{"formula": "IrS2", "sg": "Pa-3", "xc": "r²SCAN", "Poisson's ratio (Voigt–Reuss–Hill average)": 0.264, "polycrystalline longitudinal elastic wave velocity v_l [km s⁻¹]": 5.891, "polycrystalline shear wave velocity [km s⁻¹]": 3.337, "Debye temperature derived from elastic moduli [K]": 442.4}
{"formula": "C15 TaV2", "sg": "Fd-3m, No. 227", "xc": "r²SCAN", "Poisson's ratio (Voigt–Reuss–Hill average)": 0.423, "polycrystalline longitudinal elastic wave velocity v_l [km s⁻¹]": 4.916, "polycrystalline shear wave velocity [km s⁻¹]": 1.798, "Debye temperature derived from elastic moduli [K]": 246.7, "expt.": "Poisson's ratio 0.375 (300 K, resonant ultrasound spectroscopy), Debye temperature 295 K (polycrystal, from elastic constants, resonant ultrasound spectroscopy)"}
{"formula": "In2SeS", "sg": "P2_1/m, No. 11", "xc": "r2SCAN+D3(BJ)", "remark": "doubtful", "Poisson's ratio (Voigt–Reuss–Hill average)": 0.269}
{"formula": "RhPd7", "sg": "Fm-3m, No. 225", "xc": "r²SCAN", "Poisson's ratio (Voigt–Reuss–Hill average)": 0.373, "polycrystalline longitudinal elastic wave velocity v_l [km s⁻¹]": 4.790, "polycrystalline shear wave velocity [km s⁻¹]": 2.156, "Debye temperature derived from elastic moduli [K]": 294.3}
{"formula": "ZrIr3Ga2", "sg": "P4/mmm", "case": "at 5 GPa", "xc": "HSE", "Poisson's ratio (Voigt–Reuss–Hill average)": 0.315, "polycrystalline longitudinal elastic wave velocity v_l [km s⁻¹]": 5.205, "polycrystalline shear wave velocity [km s⁻¹]": 2.705, "Debye temperature derived from elastic moduli [K]": 368.3}
{"formula": "Ag3NO4", "sg": "P-43m", "xc": "optPBE-vdW", "Poisson's ratio (Voigt–Reuss–Hill average)": 0.456, "polycrystalline longitudinal elastic wave velocity v_l [km s⁻¹]": 3.870, "polycrystalline shear wave velocity [km s⁻¹]": 1.099, "Debye temperature derived from elastic moduli [K]": 156.3}
{"formula": "LiTiRhPb", "sg": "F-43m, No. 216", "xc": "rVV10", "Poisson's ratio (Voigt–Reuss–Hill average)": 0.349, "polycrystalline longitudinal elastic wave velocity v_l [km s⁻¹]": 4.209, "polycrystalline shear wave velocity [km s⁻¹]": 2.029, "Debye temperature derived from elastic moduli [K]": 265.6}
{"formula": "Zr7AlN2", "sg": "Fm-3m, No. 225", "xc": "r²SCAN", "Poisson's ratio (Voigt–Reuss–Hill average)": 0.311, "polycrystalline longitudinal elastic wave velocity v_l [km s⁻¹]": 6.046, "polycrystalline shear wave velocity [km s⁻¹]": 3.169, "Debye temperature derived from elastic moduli [K]": 399.4}
{"formula": "cubic CaSiO3 perovskite", "sg": "Pm-3m, No. 221", "xc": "HISS", "Poisson's ratio (Voigt–Reuss–Hill average)": 0.219, "polycrystalline longitudinal elastic wave velocity v_l [km s⁻¹]": 10.77, "polycrystalline shear wave velocity [km s⁻¹]": 6.462, "Debye temperature derived from elastic moduli [K]": 1025, "expt.": "CaSiO3 (wollastonite, P-1): longitudinal speed of sound 7.48 km/s, transverse speed of sound 4.26 km/s, Debye temperature 594 K (from elastic constants)"}
{"formula": "MgWMn2B4", "sg": "Pmmm, No. 47", "xc": "r²SCAN", "remark": "doubtful", "Poisson's ratio (Voigt–Reuss–Hill average)": 0.211, "polycrystalline longitudinal elastic wave velocity v_l [km s⁻¹]": 7.077}
{"formula": "ScOs2", "sg": "Fd-3m, No. 227", "case": "on the lattice of NpOs2", "xc": "GGA-PBEsol", "Poisson's ratio (Voigt–Reuss–Hill average)": 0.412}
{"formula": "KBa2O6I", "sg": "Fm-3m, No. 225", "xc": "BEEF-vdW", "Poisson's ratio (Voigt–Reuss–Hill average)": 0.324, "polycrystalline longitudinal elastic wave velocity v_l [km s⁻¹]": 4.471, "polycrystalline shear wave velocity [km s⁻¹]": 2.283, "Debye temperature derived from elastic moduli [K]": 297.1}
{"formula": "Zr3Pd", "sg": "Pm-3n, No. 223", "xc": "HISS", "Poisson's ratio (Voigt–Reuss–Hill average)": 0.404, "polycrystalline longitudinal elastic wave velocity v_l [km s⁻¹]": 4.535, "polycrystalline shear wave velocity [km s⁻¹]": 1.823, "Debye temperature derived from elastic moduli [K]": 224.6}
{"formula": "L12 Cu3Ag", "xc": "optB86b-vdW", "Poisson's ratio (Voigt–Reuss–Hill average)": 0.348, "polycrystalline longitudinal elastic wave velocity v_l [km s⁻¹]": 4.552, "polycrystalline shear wave velocity [km s⁻¹]": 2.195, "Debye temperature derived from elastic moduli [K]": 311.6}
{"formula": "InSbS2", "sg": "P4/mmm", "xc": "GGA-PBEsol", "remark": "doubtful", "Poisson's ratio (Voigt–Reuss–Hill average)": 0.376, "polycrystalline shear wave velocity [km s⁻¹]": 1.812, "Debye temperature derived from elastic moduli [K]": 215.4}
{"formula": "Mg4Se3S", "sg": "P-43m, No. 215", "xc": "r²SCAN", "Poisson's ratio (Voigt–Reuss–Hill average)": 0.342, "polycrystalline longitudinal elastic wave velocity v_l [km s⁻¹]": 5.062, "polycrystalline shear wave velocity [km s⁻¹]": 2.478, "Debye temperature derived from elastic moduli [K]": 282.1}
{"formula": "HfAu4Zn", "sg": "F-43m, No. 216", "case": "on the lattice of HfCu4Zn", "xc": "GGA-PBEsol", "Poisson's ratio (Voigt–Reuss–Hill average)": 0.390, "polycrystalline longitudinal elastic wave velocity v_l [km s⁻¹]": 6.232, "polycrystalline shear wave velocity [km s⁻¹]": 2.647, "Debye temperature derived from elastic moduli [K]": 376.8}
{"formula": "TiPt4Cu", "sg": "F-43m", "case": "on the lattice of TiCo4Cu", "xc": "GGA-PBEsol", "Poisson's ratio (Voigt–Reuss–Hill average)": 0.365, "polycrystalline longitudinal elastic wave velocity v_l [km s⁻¹]": 7.581, "polycrystalline shear wave velocity [km s⁻¹]": 3.496, "Debye temperature derived from elastic moduli [K]": 520.2}
{"formula": "MgZrNi4", "sg": "F-43m, No. 216", "xc": "GGA-PBEsol", "Poisson's ratio (Voigt–Reuss–Hill average)": 0.296, "polycrystalline longitudinal elastic wave velocity v_l [km s⁻¹]": 6.073, "polycrystalline shear wave velocity [km s⁻¹]": 3.267, "Debye temperature derived from elastic moduli [K]": 462.4}
{"formula": "NbMo4Co", "sg": "F-43m, No. 216", "case": "on the lattice of NbFe4Co", "xc": "GGA-PBEsol", "Poisson's ratio (Voigt–Reuss–Hill average)": 0.402, "polycrystalline longitudinal elastic wave velocity v_l [km s⁻¹]": 8.038, "polycrystalline shear wave velocity [km s⁻¹]": 3.254, "Debye temperature derived from elastic moduli [K]": 482.5}
{"formula": "Ir3CuN", "sg": "Pm-3m, No. 221", "xc": "HSE", "Poisson's ratio (Voigt–Reuss–Hill average)": 0.350, "polycrystalline longitudinal elastic wave velocity v_l [km s⁻¹]": 4.987, "polycrystalline shear wave velocity [km s⁻¹]": 2.398, "Debye temperature derived from elastic moduli [K]": 343.2}
{"formula": "NS2", "sg": "Im-3, No. 204", "xc": "r2SCAN+D3(BJ)", "Poisson's ratio (Voigt–Reuss–Hill average)": 0.287}
{"formula": "CaCoCuSi2", "sg": "I-4m2, No. 119", "xc": "HSE", "Poisson's ratio (Voigt–Reuss–Hill average)": 0.271, "polycrystalline longitudinal elastic wave velocity v_l [km s⁻¹]": 6.399, "polycrystalline shear wave velocity [km s⁻¹]": 3.586, "Debye temperature derived from elastic moduli [K]": 477.6}
{"formula": "HfNi4Au", "sg": "F-43m, No. 216", "xc": "HSE", "Poisson's ratio (Voigt–Reuss–Hill average)": 0.297, "polycrystalline longitudinal elastic wave velocity v_l [km s⁻¹]": 5.006, "polycrystalline shear wave velocity [km s⁻¹]": 2.690, "Debye temperature derived from elastic moduli [K]": 381.8}